Computed values

We ran PET-OMat-S (machine-learned potential) on trigonal Ag1 Al6 Co3 Ir2 (P-3m1) (remark: without LO-TO splitting) and found that its top optical phonon is 335 cm-1.
We ran rigid-ion Morse (force field) on tetragonal Ca3 Fe2 O6 (I4/mmm) (remark: without LO-TO splitting) and found that its top optical phonon is 713 cm-1.
When SrCd3F8 (Pm-3m) (at 6 GPa) is calculated with DFT (PBEsol) (remark: without LO-TO splitting), the top optical phonon is 416 cm-1.
We ran DFT (PBEsol) on tetragonal ordered NaMg₀.₅Zn₀.₅As (P-4m2) (under biaxial strain of +2% in the (001) plane, other dimensions fixed) (remark: without LO-TO splitting) and found that its top optical phonon is 293 cm-1.
When calcite-type FeBO3 (R-3c) is calculated with r2SCAN meta-GGA (remark: not the ground state; without LO-TO splitting), the top optical phonon is 1220 cm-1.
When corundum-type indium sesquioxide (R-3c) (under biaxial strain of +3.6% in the (0001) plane, other dimensions fixed) is calculated with DFT (PBE) (remark: without LO-TO splitting), the top optical phonon is 498 cm-1. When In2O3 (R-3c) is measured, the highest zone-centre phonon is 590 cm⁻¹ (the highest Raman-active mode, of Eg symmetry, at room temperature, by Raman scattering, on a powder).
We ran DFT (PBEsol) on a 2D slab of sodium tetrachlorobismuthate (remark: without LO-TO splitting) and found that its top optical phonon is 248 cm-1.
We ran EAM (force field) on NiFe9 (P-6m2) (remark: without LO-TO splitting) and found that its top optical phonon is 263 cm-1.
When orthorhombic Ir1 O5 W1 (Amm2) is calculated with MACE-MPA-0 (machine-learned potential) (remark: without LO-TO splitting), the top optical phonon is 805 cm-1.
We ran DFT (PBEsol) on rhombohedral ordered Hg₀.₅Cd₀.₅Se₀.₅Te₀.₅ (R3m) (in the unit cell of HgZnSeTe) (remark: without LO-TO splitting) and found that its top optical phonon is 196 cm-1.
When monoclinic Ge1 Pb1 S6 Sn4 (C2/m) is calculated with PET-OMAD-S (machine-learned potential) (remark: without LO-TO splitting), the top optical phonon is 240 cm-1.
We ran DFT (PBEsol) on WO3 (P4/nmm) (+3% uniaxial strain along [110], other dimensions held) (remark: without LO-TO splitting) and found that its top optical phonon is 981 cm-1.
When WMo3Co4 (P-6m2) is calculated with MACE-MPA-0 (machine-learned potential) (remark: without LO-TO splitting), the top optical phonon is 209 cm-1.
When hexagonal Al1 Ba1 Si1 (P-6m2) is calculated with PET-OMAD-S (machine-learned potential) (remark: without LO-TO splitting), the top optical phonon is 404 cm-1.
We ran PET-OMat-S (machine-learned potential) on orthorhombic Al1 As1 Ga1 N1 (I2₁2₁2₁) (remark: without LO-TO splitting) and found that its top optical phonon is 598 cm-1.
We ran DFT (PBEsol) on a sheet of HfS2 (-1.5% biaxial strain in its plane) (remark: without LO-TO splitting) and found that its top optical phonon is 338 cm-1.
When wurtzite aluminum nitride (shear strain of +1.5% between the [0001] and [1-100] directions) is calculated with DFT (PBEsol) (remark: without LO-TO splitting), the top optical phonon is 715 cm-1. In the lab, AlN (F-43m) shows a highest zone-centre phonon of 646 cm⁻¹ (film, infrared spectroscopic ellipsometry).
When trigonal La1 N3 Y2 (P-3m1) is calculated with MACE-MPA-0 (machine-learned potential) (remark: without LO-TO splitting), the top optical phonon is 512 cm-1.
We ran SevenNet-0 (machine-learned potential) on tetragonal Ca2 O6 Sn1 Zr1 (I4/m) (remark: without LO-TO splitting) and found that its top optical phonon is 774 cm-1.
We ran rev-vdW-DF2 on cubic Hg4 Ni1 (Im-3m) (remark: without LO-TO splitting) and found that its top optical phonon is 200 cm-1.
When trigonal ordered Si₀.₅Ge₀.₅ (P-3m1) (ε_biax = +2.4% in the (11-20) plane) is calculated with Tersoff (force field) (remark: without LO-TO splitting), the top optical phonon is 491 cm-1. Measurements on Si0.5Ge0.5 (diamond-type random alloy, Fd-3m) find a highest zone-centre phonon of 490 cm⁻¹ (film, 300 K, Raman scattering).
We ran MACE-MPA-0 (machine-learned potential) on SnPb3Se2Te2 (C2/m) (remark: without LO-TO splitting) and found that its top optical phonon is 120 cm-1.
When silicon-II (ε_biax = -1% in the (001) plane) is calculated with PET-OMAD-S (machine-learned potential) (remark: without LO-TO splitting), the top optical phonon is 360 cm-1. Experiment gives unstrained Si (diamond, Fd-3m) a highest zone-centre phonon of 15.56 THz (Raman spectroscopy).
We ran SevenNet-0 (machine-learned potential) on orthorhombic Bi2 Ge1 S1 Te3 (Imm2) (remark: without LO-TO splitting) and found that its top optical phonon is 193 cm-1.